Pt4NiAg [P4/mmm], (110) surface, 3.9 Å film | HSE06 hybrid DFT (remark: doubtful) | work function φ 5.3 eV
Ir2CuO6 [P4_2/mnm], fluorine substituting for oxygen (site 1 of 2), 1-in-24 replacement | r2SCAN meta-GGA | cell length a 4.474 angstrom | length of lattice vector c 9.359 angstrom | average nearest-neighbor distance at the 3-coordinate dopant site 2.076 angstrom | ΔV_atom/V_atom 0.664 %
LuVO4 [C2/c], bismuth substituting for vanadium, 1-in-4 replacement | GGA-PBEsol (remark: doubtful: it relaxed to a cell whose proportions differ from the given one's by over 8%) | calculated widest band gap in the vicinity of the Fermi level 1.873 eV | calculated E_gap (HOMO-LUMO) 1.873 eV; vs expt.: undoped LuVO4 (I41/amd): band gap 3.87 eV (luminescence excitation spectra)
KBaTa2O6 [I4/mmm], C substituting for O, 1 in 18 | GGA-PBEsol | substitution energy 6.5 eV
Cr4SnS8 [F-43m], (001) facet, d_slab = 10.0 Å | r2SCAN meta-GGA | CBM depth below vacuum 5.5 eV
InAl3P3Sb [R3m], (11-20) facet, d_slab = 8.1 Å | optPBE-vdW | calculated band-gap energy 1.1 eV
BaRh2Zn2 [I4/mmm], neutral rhodium vacancy defect, pure-element reservoirs, 25-atom supercell | PET-MAD-S 1.6 (machine-learned potential) | ΔE_f 0.6 eV
Sc2Co3Al [R-3m] | mBEEF (remark: doubtful: it includes the strain energy of another functional's geometry) | formation energy -0.4 eV per atom
InGeTe3, P substituting for Te in a sheet, 16.7% P | PBEsol+D3 (remark: doubtful) | work function φ 5.2 eV
Ta5Mo2 [R-3m], (0001) surface, 13.0 Å film | GGA-PBEsol | work function φ 3.8 eV
HfZr2TiN4 [P4mm], (110) surface, 9.0 Å film | optB88-vdW | mean density of states in a window of roughly ±0.2 eV centred on E_F 0.422 states/eV per atom
Ti2MoCoIr2Si3 [Amm2] | GGA-PBEsol | calculated band-gap energy 0.0 eV
K3LaBr6 [R-3], (11-20) surface, 8.2 Å film | SOGGA | CBM depth below vacuum 2.2 eV
Pt5Ni3Cu8 [C2/m], palladium substituting for platinum (site 1 of 3), 1-in-15 replacement | r2SCAN+SOC (remark: doubtful: it includes the strain energy of another functional's geometry) | substitution energy 0.2 eV
TiNiSi-type MnCoGe | r2SCAN meta-GGA | formation energy -0.3 eV per atom
Pd5Sn [C2/m], (110) surface, 10.8 Å film | rev-vdW-DF2 (remark: doubtful: it includes the strain energy of another functional's geometry) | specific surface energy 1.7 J m-2